Computed values

DFT (r2SCAN) gives K6B2AsP3 [P1] a volume per atom of 30 Å³ per atom.
optPBE-vdW predicts that Cu2MnZrSe4 [Fmm2] has a volume per atom of 24 Å³ per atom.
DFT (r2SCAN) gives Y2InSbO7 [Ama2] a volume per atom of 13 Å³ per atom.
MACE-MPA-0 (machine-learned potential) predicts that NbIr [Cmcm] has a volume per atom of 17 Å³ per atom. Experiment gives NbIr (P4/mmm) a volume of 15.65 Å³/atom (diffraction).